First-principles data

TiRh3 (Pm-3m)
functional: PBEsol+DMFT
largest lasting moment of a d shell in the paramagnet: 0.079 μB
largest instantaneous moment of a d shell: 1.555 μB
mass enhancement of the quasiparticles: 1.145

Sr₂Li₂BiSbTe₆ (Pm), (1,1) superlattice
functional: HSE06 hybrid DFT
volume: 32.4 Å³ per atom

Zn2Pt3 (R-3m)
functional: SevenNet-0 (machine-learned potential)
formation energy: -0.20 eV per atom

Hf2NiCu3Ga2 (P3m1)
functional: r2SCAN meta-GGA
formation energy: -0.40 eV per atom

CaLaCuSe₃ (P2₁/m)
functional: PET-OMat-S (machine-learned potential)
elastic Debye temperature: 214.8 K

MgAlGaSe4 (P222), 1 + 1 superlattice
functional: TM
remark: doubtful
hole mass (harmonic mean over directions): 1.277 m_e

L10 CoPt (P4/mmm)
functional: mBEEF
density of states within about 0.4 eV of the Fermi level: 0.812 states/eV per atom
spin polarisation near the Fermi level: -58.20 %
largest spin moment on one atom: 2.140 μB
experimental value: ordered moment 1.7 μB (for Co, on a powder)

Ti₂WAl₂Ga (C2/m)
functional: rMS-RPBEl
formation energy: -0.27 eV per atom